First-principles data

We ran PET-MAD-S 1.6 (machine-learned potential) on Ru4LaP12 (Im-3) (-1.5% isotropic strain within the (001) plane) and found that its energy relative to the unstrained structure is 6.775 meV/atom and its mean in-plane normal stress in the tension-positive convention is -4.792 GPa.
We ran PBE+D3 on CdHgSe2 (P3m1) (remark: doubtful) and found that its stiffness matrix element C44 is 9.74 GPa, its Voigt-Reuss-Hill Poisson ratio ν_VRH is 0.393, its polycrystalline longitudinal elastic wave velocity vl is 3.088 km s⁻¹, its speed of sound (shear waves, polycrystal) is 1.298 km s⁻¹ and its ΘD (elastic) is 141.8 K.
When NaLiTaNbO6 (R3) is calculated with PBEsol, the CBM effective mass is 1.20 m0.
When ilmenite NaSbO3 (R-3) (-0.5% biaxial strain in the (0001) plane) is calculated with HSE06, the calculated E_gap is 4.60 eV. In experiments on unstrained NaSbO3 (ilmenite, R-3), the band gap is 3.6 eV.
When davemaoite (CaSiO3) (Pm-3m) is calculated with MACE-MPA-0 (machine-learned potential), the average volume per atom is 9.4 Å^3/atom. Experiment gives CaSiO3 (P-1) a volume of 13.23 Å³/atom (diffraction).
We ran SevenNet-l3i5 (machine-learned potential) on TiLaNO2 (I2_12_12_1) and found that its average volume per atom is 12.5 Å^3/atom.
When SnGeSi2O8 (C2) (+3.6% biaxial strain in the (001) plane) is calculated with HSE06@PBE, the calculated E_gap is 5.29 eV.
When Sn5CdSe6 (Cmm2) is calculated with r2SCAN+rVV10, the electronic density of states near the Fermi level (within about 0.4 eV) is 0.127 states/eV per atom.
When delta′-NbN (P63/mmc) (started as NiAs type) is calculated with r²SCAN, the E_form is -1.13 eV/atom. Experiment gives NbN (phase not stated) a formation enthalpy of -237.42 kJ/mol, or -1.2304 eV/atom (298 K).
When rock-salt ScN (Fm-3m) (uniaxial [001] strain of +1%) is calculated with HSE06 (remark: doubtful: the step to a band edge, which was taken from another method's bands, may not hold here), the calculated min. direct gap is 2.016 eV. In experiments on unstrained ScN (rock-salt, Fm-3m), the smallest direct gap is 2.1 eV.
When PbCuF6 (P-1) is calculated with HSEsol, the largest atomic spin magnetic moment is 0.852 Bohr magnetons.
When Bi2Cu2AgNi3 (Pmm2) is calculated with revPBE, the electronic density of states near the Fermi level (within about 0.2 eV) is 0.665 states/eV per atom.
We ran MACE-MPA-0 (machine-learned potential) on CdZnTe2 (R3m) (+2.25% isotropic strain within the (0001) plane) and found that its energy relative to the unstrained structure is 7.404 meV/atom and its mean in-plane normal stress in the tension-positive convention is 1.538 GPa.
When PbSnSTe (R3m) is calculated with HSE03, the calculated E_gap is 0.59 eV.
When NbWCSi (R3m) (+3.6% isotropic strain within the (0001) plane) is calculated with r²SCAN, the electronic density of states near the Fermi level (within about 0.2 eV) is 0.649 states/eV per atom, the ⟨vF⟩ is 3.945 10⁵ m/s, the energy relative to the unstrained structure is 20.45 meV/atom and the mean in-plane normal stress in the tension-positive convention is 7.312 GPa.
We ran PBEsol on PbSr2GeO6 (P4/mmm) and found that its mass density is 6.926 g/cm^3, its average distance from each atom to its closest neighbor is 2.103 angstrom, its unit-cell edge length a is 4.061 angstrom, its lattice parameter c is 8.013 angstrom and its mean Ge-site bond distance (CN = 6) is 1.958 angstrom.
When In8P3As5 (Amm2) is calculated with r²SCAN, the calculated min. direct gap is 0.396 eV.
When HfGeO4 (I-4m2) (at 6 GPa) is calculated with PBEsol, the lowest optical phonon frequency at Γ (imaginary shown as negative) is 149.1 cm-1.
We ran PW91 on TaTi3Si4 (Pmmm) and found that its electronic density of states near the Fermi level (within about 0.2 eV) is 0.618 states/eV per atom.
When Ru5Pt3 (P-6m2) (+2.4% biaxial strain in the (0001) plane, other dimensions held) is calculated with r²SCAN, the average distance from each atom to its closest neighbor is 2.682 angstrom, the shortest Pt–X distance (X in the first shell) is 2.763 angstrom and the longest Pt bond length in the first coordination shell is 2.906 angstrom.
When Zn2MgS2Se (P3m1) (+3% isotropic strain within the (0001) plane) is calculated with PET-OMAD-S+D3(BJ) (machine-learned potential), the average volume per atom is 21.5 Å^3/atom.
We ran PBE on Ti3W3Zn4 (Amm2) and found that its E_form is 0.15 eV/atom.
We ran PBE on Ge3Sn (P-3m1) (+0.8% isotropic strain within the (0001) plane) and found that its calculated E_gap is 0.00 eV.
We ran RPBE on a sheet of AlAuSe2 (ε_biax = +3% in plane) (remark: doubtful) and found that its VBM depth below vacuum is 5.34 eV.